First-principles data

crystal, space group, system, theory, remark, result, experimental value
AgP3, Pm-3m, -, DFT (PBE), doubtful, average DOS within approximately ±0.2 eV of the Fermi level 0.504 states/eV per atom; ⟨vF⟩ 7.405 10⁵ m/s, -
ordered Zr0.5Ti0.5N, "C2/m, #12", R-3m order, DFT (PBEsol), -, calculated band-gap energy 0.00 eV, -
PdPt3Ge2Si2, "Pm, #6", -, vdW-DF-cx, -, formation energy per atom -0.53 eV atom⁻¹, -
NbW, Pm-3m, at 12 GPa, r²SCAN+SOC, doubtful: it includes the strain energy of another functional's geometry, enthalpy relative to the Cmmm phase 11.44 meV per atom, -
ordered PbSnS1.5Se0.5, "R3m, #160", -, DFT (LDA), -, G_VRH 35.99 GPa; E_VRH 90.44 GPa; second-order elastic constant C11 109.2 GPa; second-order elastic constant C12 31.16 GPa; second-order elastic constant C13 46.97 GPa; second-order elastic constant C33 88.42 GPa, -
Ge2Bi2Se2Te3, "Cm, #8", -, DFT (PBEsol), -, average volume per atom 29.3 Å³/atom, -
ordered Mg0.5Hg0.5S, "P-4m2, #115", on the lattice of CdHgS2, hybrid DFT (HSE06), -, calculated lowest direct bandgap 2.007 eV, -
CaWO3, "Pm-3m, #221", -, DFT (LDA), -, average DOS within approximately ±0.2 eV of the Fermi level 0.328 states/eV per atom, -
Li4PCl, R-3m, +2% biaxial strain in the (0001) plane, r²SCAN0, -, calculated lowest direct bandgap 2.404 eV, -
Ga4NSb3, "P-4m2, #115", on the lattice of In4NSb3, r²SCAN+D3(BJ), -, average DOS within approximately ±0.2 eV of the Fermi level 0.214 states/eV per atom, -
ordered Mg0.2Hg0.2Zn0.6S, "R3m, #160", -, PET-MAD-S 1.6 (machine-learned potential), -, bulk modulus 66 GPa, -
Pt3PdSi4, "Pm, #6", -2% uniaxial strain along [100], SevenNet-0 (machine-learned potential), -, average volume per atom 15.3 Å³/atom, -
TiNiSi4, "R-3m, #166", +1% uniaxial strain along [11-20], DFT (PBEsol), -, average volume per atom 14.5 Å³/atom, -
ordered In0.8Al0.2P, "Cm, #8", -, PBEsol+D3(BJ), -, electron effective mass 0.09 m₀, -
ordered MoS0.75Se1.25, "Pm, #6", -0.5% uniaxial strain along [100], GFN1-xTB (tight binding), doubtful: it relaxed to a cell whose proportions differ from the given one's by over 8%, electron effective mass 0.90 m₀, -
WSi2, "Fm-3m, #225", -, DFT (PBE), -, average DOS within approximately ±0.2 eV of the Fermi level 0.831 states/eV per atom; energy relative to the MoSi2-type phase 859.7 meV per atom, -
4H-SiC, -, at 5 GPa, CHGNet 0.3.0 (machine-learned potential), -, average volume per atom 10.3 Å³/atom, SiC (R3m) at ambient pressure: volume 10.36 Å³/atom (diffraction)
delta′-Ti2N, -, "+3% biaxial strain in the (001) plane, other dimensions held", DFT (PBEsol), -, mean nearest-neighbor separation 2.025 Å; minimum distance from N to its nearest neighbors 2.025 Å; maximum distance from N to its first-shell neighbors 2.121 Å, -
wurtzite AlSb, P63mc, +1.2% biaxial strain in the (11-20) plane, DFT (PBEsol), -, average volume per atom 29.6 Å³/atom, unstrained AlSb (F-43m): volume 28.86 Å³/atom (diffraction)
cubic CsPbBr3, Pm-3m, -, DFT (PBE), -, G_VRH 8.01 GPa; E_VRH 21.01 GPa; second-order elastic constant C11 42.89 GPa; second-order elastic constant C12 6.56 GPa; second-order elastic constant C44 4.29 GPa, "C44 2.45 GPa (at 420 K, by inelastic neutron scattering, on a single crystal); CsPbBr3 (Pnma): Young's modulus 15.8 GPa"
PdAuZn2Ge2, "R3m, #160", -, DFT (PBEsol), -, formation energy per atom -0.18 eV atom⁻¹, -
NaSbO3, Pm-3m, -, DFT (LDA), -, G_VRH 114.4 GPa; E_VRH 280.2 GPa; second-order elastic constant C11 400.4 GPa; second-order elastic constant C12 54.39 GPa; second-order elastic constant C44 86.21 GPa; polycrystalline Poisson's ratio ν (Hill average) 0.225, -
PbHgTe2, "R-3m, #166", at 1 GPa, DFT (PBEsol), -, average DOS within approximately ±0.2 eV of the Fermi level 0.351 states/eV per atom; ⟨vF⟩ 7.312 10⁵ m/s, -
Sr2RuNbO6, "P4/mmm, #123", +2% uniaxial strain along [110], PW91, -, total magnetic moment per atom 0.12 μB per atom, -